First-principles data

When NdPt$_3$Cd$_2$In$_3$ in Amm2 is calculated with DFT-r2SCAN, the volume is 21.1 Å³ per atom. In the lab, UMn4Al8 (I4/mmm) shows a volume of 15.17 Å³/atom (diffraction). When UMn$_4$Al$_8$ in I4/mmm is calculated with DFT-r2SCAN, the volume is 15.6 Å³ per atom. When CsAgCl2 (Cmcm) is measured, the volume is 29.84 Å³/atom (diffraction). When CsAgCl$_2$ in I4/mcm is calculated with DFT-r2SCAN, the volume is 34.0 Å³ per atom. When NaCaBN$_2$ in Cmcm is calculated with DFT-r2SCAN, the volume is 13.5 Å³ per atom. In experiments on Na3AuS2 (R-3c), the volume is 23.31 Å³/atom (diffraction). When Na$_3$AuS$_2$ in R-3c is calculated with r2SCAN+rVV10, the volume is 22.7 Å³ per atom. We ran DFT-r2SCAN on GdPaPt2 in P21/m and found that its volume is 22.5 Å³ per atom. When U2Os6B in Fm-3m is calculated with DFT-r2SCAN, the volume is 15.1 Å³ per atom. We ran DFT-r2SCAN on CdSb$_2$O$_6$ in P6$_3$/mcm and found that its volume is 13.2 Å³ per atom. When BiTh$_2$ON in I-4m2 is calculated with r2SCANh, the volume is 21.6 Å³ per atom. In the lab, Cu2Se (F-43m) shows a volume of 16.60 Å³/atom (diffraction). When Cu2Se in R-3m is calculated with r2SCAN+rVV10, the volume is 16.4 Å³ per atom. We ran DFT-r2SCAN on NdFeRh3B in P6/mmm and found that its volume is 15.2 Å³ per atom. When Ag2GeS4Zn in No. 121 is calculated with HSEsol, the volume is 20.9 Å³ per atom. When Mn$_4$Fe$_6$O$_{13}$ in I-43m is calculated with r2SCAN+U, the volume is 14.2 Å³ per atom. In the lab, Be2SiO4 (R-3) shows a volume of 8.85 Å³/atom (diffraction). We ran DFT-r2SCAN on Be$_2$SiO$_4$ in I-42d and found that its volume is 8.1 Å³ per atom. We ran DFT-r2SCAN on RbBiTe$_2$ in R-3m and found that its volume is 39.2 Å³ per atom. We ran r2SCAN+rVV10 on K$_2$Zn$_3$Si$_2$Se$_8$ in C2 and found that its volume is 24.0 Å³ per atom.